DFT results

Q: What does DFT-r2SCAN give for HfTiCN [R3m] (at 7.5 GPa)?
A: The lattice constant a is 3.118 Å, the lattice constant c is 15.22 Å, the density is 9.809 g/cm³, the mean distance to the nearest neighbour is 2.182 Å and the mean distance from the Hf site to its 6 nearest neighbours is 2.236 Å.

Task: estimate the MGGAC result for BaZrN2 [P4/nmm] (at 4 GPa).
Answer: computed smallest direct gap 1.620 eV
Experimentally, BaZrN2 (P4/nmm) at ambient pressure has a smallest direct gap of 1.99 eV (298 K, diffuse reflectance).

Q: What does DFT-PBEsol give for Zn3SnSeTe3 [P4/mmm]?
A: The density of states within about 0.2 eV of the Fermi level is 0.234 states/eV per atom, the shear modulus (Hill average) is 27.71 GPa, the Young's modulus (Hill average) is 71.59 GPa, the elastic constant C11 is 89.70 GPa, the elastic constant C12 is 49.94 GPa and the elastic constant C13 is 33.11 GPa.

Q: What does HISS give for Hg<sub>3</sub>Zn<sub>2</sub>S<sub>4</sub>Te [R3m]?
A: The computed band gap is 0.9 eV.